DFT results

Rh4AgIn5 [R-3m, #166] / DFT (r2SCAN) / V/N: 17.6 Å³/atom
AuHgCd2 [I4/mmm, #139] / DFT (r2SCAN) / V/N: 20.7 Å³/atom
B1 indium arsenide / DFT (r2SCAN) / V/N: 23.0 Å³/atom [measured: InAs (F-43m): volume 27.79 Å³/atom (diffraction)]
Ti3Ta2V4WO20 [Cmm2] / r2SCAN+U / V/N: 10.8 Å³/atom